Simulation summary

Calculations on CuZn2Mn3O8 (P-1) with DFT (r2SCAN) (remark: the magnetic order is undecided) yield a largest atomic magnetic moment of 3.26 μB, a saturation magnetisation μ_0M_s of 0.16 T and an E(lowest non-FM order) − E(FM) of -21 meV per magnetic atom.
Calculations on CuThCl$_{6}$ (C2) with DFT (r2SCAN) yield a formation enthalpy of -1.78 eV per atom.
With DFT (r2SCAN), we obtain for CoMnS2 (P-4m2) a largest atomic magnetic moment of 4.07 μB, a saturation magnetisation μ_0M_s of 0.30 T and an E(lowest non-FM order) − E(FM) of -228.9 meV per magnetic atom.
With hybrid DFT (HSE06), we obtain for Rb2Ba2U2O9 (C2) a calculated band-gap energy of 3.81 eV.
Calculations on CsOsWO₆ (No. 74) with r2SCAN+rVV10 yield a formation enthalpy of -1.95 eV per atom.
With r2SCAN+U, we obtain for FeThBr$_{6}$ (C2/c) (remark: the magnetic order is undecided) a net spin moment of 0.00 Bohr magnetons per atom.
Calculations on As2O3 (P41212) with r2SCAN+D4 yield a D$_{calc}$ of 4.17 g/cc and an E$_{compound}$ − E$_{competing}$ phases of 36 meV atom⁻¹. Measurements on As2O3 (cubic, Fd-3m) find a density of 3.865 g/cm³.
Calculations on MgBe$_{2}$N$_{2}$ (Fddd) with DFT-PBE yield a volume per atom of 8.0 Å3/atom. When MgBe2N2 (P-3m1) is measured, the volume is 7.70 Å³/atom (diffraction).
Calculations on Gd$_{2}$Mn$_{2}$I (P$\bar{6}$m2) with r2SCAN+rVV10 yield a formation enthalpy of -0.42 eV per atom.
With DFT (r2SCAN), we obtain for NaAg6O8 (Fm-3m) a formation enthalpy of -0.28 eV per atom.
Calculations on BiCdO2I (P21/m) with an optimally tuned hybrid with spin-orbit coupling yield a calculated band-gap energy of 3.60 eV. As measured, BiCdO2I (alloy, I4/mmm) has a band gap of 2.52 eV (nanostructure, optical absorption edge).
With DFT (r2SCAN), we obtain for Ni$_{2}$Ta$_{9}$S$_{6}$ (P$\bar{6}$2m) a net spin moment of 0.00 Bohr magnetons per atom.
Calculations on uranyl oxide (Pnma) with DFT (r2SCAN) yield a K$_{0}$ of 69 GPa.
With DFT (r2SCAN), we obtain for Pb$_{6}$Cu$_{2}$Sn$_{2}$Se$_{9}$ (C2/m) a volume per atom of 27.0 Å3/atom.
Calculations on TmMoO$_{4}$Cl (C2/m) with DFT (r2SCAN) yield a volume per atom of 16.7 Å3/atom.
Calculations on TiNiAs (P6$_{3}$mc) with DFT (r2SCAN) yield a K$_{0}$ of 144 GPa.
With DFT-PBE, we obtain for perovskite LaZrO$_{2}$N a volume per atom of 14.2 Å3/atom.
Calculations on MnV2O6 (C2) with r2SCAN+U (remark: the magnetic order is undecided) yield a largest atomic magnetic moment of 3.95 μB, a saturation magnetisation μ_0M_s of 0.28 T and an E(lowest non-FM order) − E(FM) of 0.0 meV per magnetic atom.
Calculations on Li$_{2}$Fe$_{2}$OSe$_{3}$ (Pc) with DFT (r2SCAN) yield a largest atomic magnetic moment of 3.28 μB, a saturation magnetisation μ_0M_s of 0.00 T and an E(lowest non-FM order) − E(FM) of -424 meV per magnetic atom.
Calculations on Mg$_{3}$CoO$_{4}$ (Pm$\bar{3}$m) (transition: Néel) with r2SCAN linear response yield a Weiss temperature from linear-response exchange parameters of -544 K, an energy width of the spin-wave dispersion from a linear-response (LR) calculation of 104 meV and a magnon velocity from linear response of 41.4 km/s.
Calculations on AcCl$_{2}$F (P6$_{3}$/mmc) with r2SCAN+rVV10 yield a formation enthalpy of -3.47 eV per atom.
Calculations on PbCuO$_{2}$ (Imma) with r2SCAN+rVV10 yield a formation enthalpy of -1.01 eV per atom.
With DFT (r2SCAN), we obtain for MgHfPt$_{2}$ (Fm$\bar{3}$m) a D$_{calc}$ of 14.48 g/cc, an atomisation energy per atom of 5.92 eV per atom and an electronic DOS g(E$_{F}$) of 0.44 per eV per atom.
Calculations on Na$_{2}$NiIO$_{6}$ (P1) with r2SCAN+U yield a formation enthalpy of -1.13 eV per atom.